We ran GFN1-xTB (tight binding) on In3AlN4 (R3m) and found that its mean atomic volume is 16.1 Å^3/atom.

When monoclinic Ge2 Se1 Sn2 Te3 (No. 8) (+1.6% uniaxial strain parallel to [001]) is calculated with PET-OMat-S (machine-learned potential), the mean atomic volume is 29.8 Å^3/atom.

In experiments on unstrained LiNbO2 (P63/mmc), the volume is 9.66 Å³/atom (diffraction). We ran DFT (PBEsol) on LiNbO2 (P63/mmc) (+2% biaxial strain in the (0001) plane) and found that its mean atomic volume is 9.7 Å^3/atom.

When hexagonal Na6 Si1 Te1 (No. 187) is calculated with PET-OMat-S (machine-learned potential), the mean atomic volume is 29.3 Å^3/atom.

In the lab, NbCo2 (Fd-3m) shows a volume of 12.95 Å³/atom (diffraction). We ran SevenNet-0 (machine-learned potential) on C14 NbCo2 (P63/mmc) and found that its mean atomic volume is 12.8 Å^3/atom.

When rhombohedral ordered Cd0.5Zn0.5S (No. 160) is calculated with MACE-MPA-0+D3(BJ) (machine-learned potential), the mean atomic volume is 22.2 Å^3/atom.

We ran Tersoff (force field) on trigonal ordered Si0.5Ge0.5 (No. 164) and found that its mean atomic volume is 21.3 Å^3/atom.

When tetragonal potassium sodium tantalum sulfide (KNaTa2S6) (No. 123) is calculated with r2SCAN+D3(BJ), the mean atomic volume is 22.2 Å^3/atom.

We ran DFT (PBE) on hexagonal vanadium bismuth antimonide (V6BiSb) (No. 187) ((11-20) plane strained biaxially by +2%) and found that its mean atomic volume is 16.4 Å^3/atom.

When RbKTiCl6 (F-43m) (+0.5% uniaxial strain along [001]) is calculated with DFT (PBE), the mean atomic volume is 28.8 Å^3/atom.

Experimentally, unstrained Mo6SnS8 (R-3) has a volume of 18.43 Å³/atom (diffraction). When Mo6SnS8 Chevrel phase (-1.6% uniaxial strain parallel to [0001]) is calculated with DFT (PBEsol), the mean atomic volume is 17.8 Å^3/atom.

When P3N5 (Imm2) at ambient pressure is measured, the volume is 9.25 Å³/atom (diffraction). We ran PET-OMat-S (machine-learned potential) on gamma-P3N5 (at a pressure of 6 GPa) and found that its mean atomic volume is 9.2 Å^3/atom.